Computed values

IrWNbO$_{9}$ (#143), neutral interstitial hydrogen, pure-element reservoirs, 36-atom supercell by DFT-LDA (remark: doubtful: it includes the strain energy of another functional's geometry) -> formation energy -2.04 eV
Ga$_{2}$Sc$_{4}$O, slab model of the (100) surface, thickness ≈ 8 Å, indices referred to the ordered cell by HISS -> work function 3.05 eV
Ba2Si (Pnma) by optB86b-vdW (remark: doubtful: the k-points may have missed a band edge, or a crossing of bands) -> calculated gap between filled and empty levels 0.048 eV
Cr (#229), substitutional platinum, substitution level 1/32 by GGA-PBEsol (remark: doubtful) -> lattice constant a 2.832 Å, mean distance from the doped site to its 8 nearest neighbours 2.542 Å, change in volume per atom 1.865 %
CaRbCsCl$_{4}$, slab model of the (100) surface, roughly 8 Å in thickness, outermost Ca sites occupied by Ba by HSEsol -> calculated band gap 5.70 eV
AlCsF$_{4}$ (#189), zinc atom occupying an aluminum lattice site, substitution level 1/6 by r2SCAN meta-GGA -> net spin moment of the cell 1 μB, largest spin moment on one atom 0.276 μB
SnGe$_{2}$STe$_{2}$ (#156), lead atom occupying a germanium lattice site (next to 3 S and 3 Te), substitution level 1/8 by LAK (remark: doubtful: it includes the strain energy of another functional's geometry) -> substitution energy -1.05 eV
Ti4V2C3N3 (P4mm), neutral V vacancy (next to 5 C and 1 N), 48-atom cell, from the pure elements by TM (remark: doubtful: it includes the strain energy of another functional's geometry) -> formation energy 5.18 eV
ZnHg3S4 (P63mc) by HSE12s -> calculated band gap 1.16 eV
Cd3HgS4 (P-4m2), I substituting for S (next to 4 Cd), 1 in 16 by MS1 (remark: doubtful: it includes the strain energy of another functional's geometry) -> substitution energy 1.09 eV
BaCaAs2 (P-6m2) by r²SCAN+D4 (remark: doubtful: the gap is so narrow that the bands may be inverted) -> electron effective mass 0.23 electron masses
TaSeTe (#156), nanosheet, 4L by r²SCAN+SOC (remark: doubtful) -> work function 4.80 eV
Np2NSb (R-3m), (11-20) surface, 10.0 Å film by DFT-LDA (remark: doubtful: it includes the strain energy of another functional's geometry) -> surface energy 1.42 J/m²
La$_{3}$CaSe$_{4}$ (#65), iodine atom occupying a selenium lattice site (next to 2 Ca and 4 La), substitution level 1/16 by HISS -> density of states within about 0.4 eV of the Fermi level 0.409 states/eV per atom
Zr$_{7}$Sc (#71), (010) facet, 9.8 Å thick film by r2SCAN meta-GGA -> mean distance to the nearest neighbour 2.916 Å, distance between the film's outermost nuclei 9.163 Å, shortest distance between two atoms 2.833 Å
Gd$_{4}$RbCs$_{3}$Se$_{8}$ (#166) by HSE06 hybrid DFT -> magnetic moment 1.75 μB per atom
CsCaHClF (Pmmm) by revTPSS -> calculated band gap 3.91 eV
ZnCoRhTi (#216), (110) facet, 6.2 Å thick film by r²SCAN+rVV10 -> surface energy 2.60 J/m²
ZnSr$_{3}$Hg$_{4}$O$_{8}$ (#166) by r²SCAN+D3(BJ) -> energy of mixing from HgZnO2 and HgSrO2 in the R-3m structure 61.25 meV/atom
NdCsS$_{2}$ (#166), (11-20) facet, 4.2 Å thick film by GGA-PBEsol -> density of states within about 0.2 eV of the Fermi level 1.928 states/eV per atom, spin polarisation near the Fermi level 100 %, largest spin moment on one atom 2.903 μB
Ca4Pd2Au (R-3m) by PET-MAD-S 1.6 (machine-learned potential) -> elastic constant C44 22.19 GPa, Poisson's ratio (Hill average) 0.331, longitudinal speed of sound in a polycrystal 3.498 km/s, transverse speed of sound in a polycrystal 1.759 km/s, elastic Debye temperature 199.8 K
In$_{5}$Rb$_{6}$GeAs$_{6}$ (#12), near configuration by HSE06 hybrid DFT -> calculated widest gap near the Fermi level 0.608 eV, calculated gap between filled and empty levels 0.608 eV
TaW2S6 (Cm), neutral S vacancy (site 2 of 6), 27-atom cell by HSE06+D3(BJ) -> density of states within about 0.4 eV of the Fermi level 0.205 states/eV per atom
chalcopyrite GaAgSe$_{2}$, cadmium atom occupying a silver lattice site, substitution level 1/10 by HSE06 hybrid DFT -> calculated widest gap near the Fermi level 1.198 eV, calculated gap between filled and empty levels 0.000 eV; vs expt.: undoped GaAgSe2 (I-42d): band gap 1.83 eV
T′-phase CuLa$_{2}$O$_{4}$, selenium atom occupying an oxygen lattice site (4-fold site), substitution level 1/20 by HSE06 hybrid DFT -> density of states within about 0.4 eV of the Fermi level 0.236 states/eV per atom
BiSbTe$_{3}$ (#31), nanosheet, 1 ML by vdW-DF-cx (remark: doubtful: it includes the strain energy of another functional's geometry) -> formation energy -0.01 eV per atom
AlAgYLa (#99), (110) facet, 7.6 Å thick film by rev-vdW-DF2 -> work function 3.37 eV
CoPS (#14), (001) facet, 13.3 Å thick film by HISS -> electron affinity 4.63 eV
La2YNi2B2N3 (I4/mmm), C substituting for N (next to 1 B), 1 in 15 by r2SCAN meta-GGA -> density of states within about 0.4 eV of the Fermi level 0.368 states/eV per atom
Mo$_{4}$VGe$_{3}$ (#15), neutral molybdenum vacancy, pure-element reservoirs, 32-atom supercell by r²SCAN+SOC (remark: doubtful: it includes the strain energy of another functional's geometry) -> formation energy 1.19 eV
HgPb$_{2}$S$_{3}$ (#12), (010) facet, 14.8 Å thick film by r2SCAN meta-GGA -> electron affinity 4.19 eV
AgLa$_{2}$P$_{2}$O (#12) by HSE06 hybrid DFT -> calculated band gap 0.61 eV